Computed values

## ordered Ga0.2Al0.8Sb (I-4m2)
optB86b-vdW results
calculated band-gap energy: 0.83 eV
experiment: Ga0.2Al0.8Sb (alloy, F-43m): band gap 1.49 eV (300 K, cast ingot, p-type 8.6e17 to 2.8e18 cm-3, optical)

## CoPt2NiSi2 (R3m), +1.5% biaxial strain in the (0001) plane
r2SCAN+rVV10 results
electronic density of states near the Fermi level (within about 0.2 eV): 0.325 states/eV per atom
strain energy per atom: 5.017 meV per atom
average in-plane stress (tensile positive): 3.751 GPa

## Co5Al3 (Im-3m)
DFT-LDA results
magnetic moment: 0.27 μ_B/atom

## CaMg2NAs (P4/mmm)
PET-OMAD-S (machine-learned potential) results
K_0: 82 GPa

## CaLaNi2Si4 (Amm2)
optB88-vdW results
electronic density of states near the Fermi level (within about 0.2 eV): 0.429 states/eV per atom

## In2B5N6P (R3m), on the lattice of Ga2B5N6P
rev-vdW-DF2 results
electronic density of states near the Fermi level (within about 0.4 eV): 0.152 states/eV per atom

## KNa2TlCl4 (P2/m)
HSE03 results
hole conductivity effective mass (directional harmonic mean): 1.423 m_0
Voigt–Reuss–Hill shear modulus: 10.42 GPa
Young's modulus (Voigt–Reuss–Hill average): 26.76 GPa
Voigt-Reuss-Hill Poisson ratio ν_VRH: 0.284
longitudinal acoustic velocity (polycrystalline average): 3.267 km s⁻¹
aggregate shear-wave velocity V_S: 1.795 km s⁻¹

## LuAuOSe (Cmme)
DFT (PBEsol) results
θ_D from elastic constants: 244.8 K

## SrMn2Sb2 (P-3m1), biaxial ε_∥ = +2%, (0001) plane
HISS results
remark: not the ground state; doubtful: it relaxed to a cell whose proportions differ from the given one's by over 8%
magnetic moment: 2.00 μ_B/atom

## Na2InGaH4 (Amm2), ε_[001] = +1.6%, uniaxial
HSE06 hybrid DFT results
V/N: 16.7 A^3/atom

## Hf3Se2 (I4/mmm)
vdW-DF2 results
lowest optical phonon frequency at Γ (imaginary shown as negative): 63.89 cm^-1

## TiO3 (R-3m)
r2SCAN meta-GGA results
E_f: -1.83 eV per atom

## Sc2O (Fddd)
DFT (PBEsol) results
electronic density of states near the Fermi level (within about 0.4 eV): 0.743 states/eV per atom

## La2Ti2O7 (C2/m)
r2SCAN meta-GGA results
static dielectric constant κ: 12.4
experiment: La2Ti2O7 (P21): static permittivity 58

## 2H-NbSe2 (P63/mmc)
DFT-LDA results
remark: without LO-TO splitting
highest-frequency Γ mode without LO–TO splitting: 304 cm^-1

## Co2HfGe2 (I4/mmm)
DFT (PBEsol) results
elastic stiffness c33: 301.8 GPa
elastic stiffness c44: 85.56 GPa
Voigt-Reuss-Hill Poisson ratio ν_VRH: 0.307
longitudinal acoustic velocity (polycrystalline average): 5.278 km s⁻¹
aggregate shear-wave velocity V_S: 2.783 km s⁻¹
θ_D from elastic constants: 384.2 K

## Cu2HfSe3 (P21/m)
r2SCAN meta-GGA results
E_f: -0.83 eV per atom

## CdZn3Se3Te (P3m1)
Stillinger-Weber (force field) results
lowest optical phonon frequency at Γ (imaginary shown as negative): 44.61 cm^-1

## WAs2 (C2/m), biaxial ε_∥ = +1.2%, (010) plane
HSE06 hybrid DFT results
calculated band-gap energy: 0.00 eV

## RhNbO4 (Cmmm)
r2SCAN meta-GGA results
calculated band-gap energy: 0.00 eV

## KLi2BP2 (I4/mmm)
PET-OMat-S (machine-learned potential) results
E_f: -0.49 eV per atom

## Ru4Al3Sn (Pmmm), at the lattice parameters of Ru4Al3Ge
r2SCAN meta-GGA results
electron-phonon resistivity at 300 K: 8.9 μΩ cm

## Hf2AlSi2 (Immm), biaxial ε_∥ = -1.6%, (010) plane
r2SCAN meta-GGA results
distance from hafnium to the furthest atom in its first coordination sphere: 3.452 Å
lattice strain Δd/d_0 of the (010) planes: 1.648 %

## hexagonal BN
r2SCAN+rVV10 results
remark: doubtful: the differences between the cells may be largely numerical noise or rounding; without LO-TO splitting
highest-frequency Γ mode without LO–TO splitting: 1371 cm^-1
experiment: highest zone-centre phonon 1366 cm⁻¹ (hexagonal, AA' stacking, Raman spectroscopy)